monoclinic MnSe<sub>2</sub>O<sub>5</sub> [C2/c, monoclinic] | r²SCAN+U | density 4.27 g/cm³ | energy above competing phases -18 meV/atom [lab value: MnSe2O5 (ZnSe2O5 type, Pbcn): density = 4.2 g/cm³ (single crystal)]
Y6VO12 [R-3], (21-31) surface | r2SCAN | ionization potential 5.9 eV
monoclinic V<sub>3</sub>Si<sub>2</sub>O<sub>8</sub> [P2<sub>1</sub>/c, monoclinic] | HSE06 | volume 11 Å³ per atom
Co2FeAl [Fm-3m] | r2SCAN | shear modulus 121 GPa | Young's modulus 303 GPa
cubic Rh<sub>6</sub>Pb<sub>2</sub>B [Fm-3m, cubic] | r2SCAN | net magnetic moment 0.0 μB per atom
orthorhombic BaIn<sub>4</sub>Se<sub>7</sub> [Pmn2<sub>1</sub>, orthorhombic] | HSE06 | volume 32 Å³ per atom
orthorhombic Zr<sub>3</sub>Te<sub>4</sub> [Cmmm, orthorhombic] | r2SCAN | density 6.71 g/cm³ | energy above competing phases 148 meV/atom | cohesive energy 4.67 eV/atom | states at Fermi level 0.68 per eV per atom
tetragonal Co<sub>5</sub>SiB<sub>2</sub> (102) surface [I4/mcm, tetragonal] | r2SCAN | surface energy 2.3 J/m²
chalcopyrite BeSnAs2 [I-42d], (101) surface | r2SCAN | surface energy 0.8 J/m²
sellaite (MgF<sub>2</sub>) | HSE06 | computed least direct gap 9.47 eV [lab value: band gap = 12.4 eV (reflectance)]
orthorhombic MnPd<sub>2</sub> (013) surface [Pnma, orthorhombic] | r2SCAN | surface energy 1.6 J/m²
KSrPS4 [Pnma] | r²SCAN+rVV10 | bulk modulus 23 GPa
orthorhombic TaRhGe [Pnma, orthorhombic] | r²SCAN+DMFT at 600 K with a fixed double counting, paramagnetic | paramagnet's gap by DMFT 0.0 eV | mass enhancement by DMFT 1.05 | electronic heat capacity coefficient γ by DMFT, per formula unit 1.0 mJ/(mol K²) | instantaneous local moment by DMFT 1.191 μB | lasting local moment by DMFT 0.01 μB
monoclinic CaBi<sub>2</sub>O<sub>4</sub> [C2/m, monoclinic] | r²SCAN+rVV10 | bulk modulus 56 GPa
monoclinic AgAsO<sub>2</sub> [P2<sub>1</sub>, monoclinic] | r2SCAN | net magnetic moment 0.0 μB per atom
orthorhombic TaSe<sub>5</sub> [Cmcm, orthorhombic] | rev-vdW-DF2 | volume 25 Å³ per atom